Computed values

When MnGa (Pm-3m) is calculated with GGA-PBE, the net spin moment is 0.94 μB/atom.
We ran rev-vdW-DF2 on monoclinic WMo2 (C2/m) and found that its density of states within about 0.2 eV of the Fermi energy is 0.560 states/eV per atom.
We ran GGA-PBEsol on cubic CsAlO2 (Fd-3m) and found that its calculated density is 4.760 g cm⁻³, its nearest-neighbor distance averaged over all atoms is 2.160 Å, its a-axis lattice constant is 8.121 Å and its Cs-site bond length averaged over the 20 nearest neighbours is 3.426 Å. As measured, it has a = 8.098 Å (diffraction).
We ran PBE+D3(BJ) on CaCl2-type CaBr2 (Pnnm) (+2.4% biaxial strain in the (100) plane) and found that its atomic volume is 32.5 Å3/atom. Experiment gives unstrained CaBr2 (Pnnm) a volume of 32.74 Å³/atom (diffraction).
When MnFeCo3Ni3 (R-3m) is calculated with GGA-PBEsol, the a-axis lattice constant is 4.922 Å, the cell length c is 12.13 Å, the calculated density is 9.079 g cm⁻³, the nearest-neighbor distance averaged over all atoms is 2.461 Å, the distance from iron to the closest atom in its first coordination shell is 2.461 Å and the longest Fe bond length in the first coordination shell is 2.471 Å.
We ran GGA-PBE on face-centered tetragonal In (at 2 GPa) and found that its calculated density is 7.292 g cm⁻³, its nearest-neighbor distance averaged over all atoms is 3.301 Å and its relative volume change is -4.762 %. When In (I4/mmm) at ambient pressure is measured, the density is 7.362 g/cm³ (printed as specific gravity).
We ran PET-OMAD-S (machine-learned potential) on Li4AgCl5 (R-3m) (+2% uniaxial strain along [11-20]) and found that its atomic volume is 17.3 Å3/atom.
We ran PET-MAD-S 1.6+D3(BJ) (machine-learned potential) on cubic CsCaCl3 (-3% biaxial strain in the (110) plane) (remark: without LO-TO splitting) and found that its highest Γ-point phonon frequency is 342 1/cm.